Simulation summary

Calculations on monoclinic ordered SnS0.375Se0.375Te0.25 (#6) with rev-vdW-DF2 yield an average volume per atom of 27.8 Å^3/atom.
Calculations on ilmenite-type CdSnO3 with DFT (LDA) (remark: doubtful: it includes the strain energy of another functional's geometry) yield a formation enthalpy of -1.79 eV per atom.
With PET-OMAD-S (machine-learned potential), we obtain for hcp Mg (#194) (-2% biaxial strain parallel to (0001)) an average volume per atom of 21.7 Å^3/atom. In the lab, unstrained Mg (P63/mmc) shows a volume of 23.79 Å³/atom (diffraction).
With DFT (PBEsol), we obtain for tetragonal HfNbO4 (#115) (-3% [100] uniaxial strain) a DOS near E_F (about ±0.2 eV) of 0.659 states/eV per atom, an energy relative to the unstrained structure of 9.195 meV/atom and a uniaxial stress (tension positive) of -8.880 GPa.